Simulation summary

Compound; Symmetry; Case; Theory; Remark; Result; experimental value
wurtzite AlAs; P63mc; -1.2% uniaxial strain along [0001]; PBEsol; without LO-TO splitting; highest phonon wavenumber at q = 0 (without LO–TO splitting) 362 1/cm; unstrained AlAs (zinc blende, F-43m): highest zone-centre phonon 363 cm⁻¹ (Raman)
cubic LiScAgAl; F-43m, No. 216; -; MACE-MPA-0 (machine-learned potential); without LO-TO splitting; highest phonon wavenumber at q = 0 (without LO–TO splitting) 360 1/cm; -
cubic Hf3N4; -; uniaxial strain ∥ [110]: -3%; HSE06; -; "crystal density 13.26 g/cc; average distance from each atom to its closest neighbor 2.174 Å; minimum first-shell coordination distance d_min of Hf 2.174 Å; longest center-to-vertex distance in the Hf coordination polyhedron 2.498 Å; mean transverse normal strain 0.883 %"; unstrained Hf3N4 (cubic (c-Hf3N4), I-43d): density 13.06 g/cm³
cubic Nb3Pd; Pm-3n, No. 223; -; LDA; -; "maximum zone-centre phonon frequency ω_max of the modelled cell 251.7 1/cm; Hill-averaged Poisson ratio 0.336; polycrystalline longitudinal elastic wave velocity vl 5.766 km/s; polycrystalline transverse sound velocity 2.865 km/s; Debye temperature from elastic wave velocities 375.9 K"; -
tetragonal CaGaP; P4/nmm, No. 129; -; HSE06; -; V/N 24 A^3/atom; -
rhombohedral YC6; R-3m, No. 166; -; HSE06; -; V/N 10 A^3/atom; -
orthorhombic RbLi2F3; Immm, No. 71; -; r²SCAN; -; V/N 12 A^3/atom; -
rhombohedral CaHgI2; R-3m, No. 166; biaxially strained by +3% in the (11-20) plane; r²SCAN; -; "lowest optical phonon frequency at Γ (imaginary shown as negative) 12.36 1/cm; average ε∞ 3.405; directionally averaged long-wavelength refractive index 1.845"; -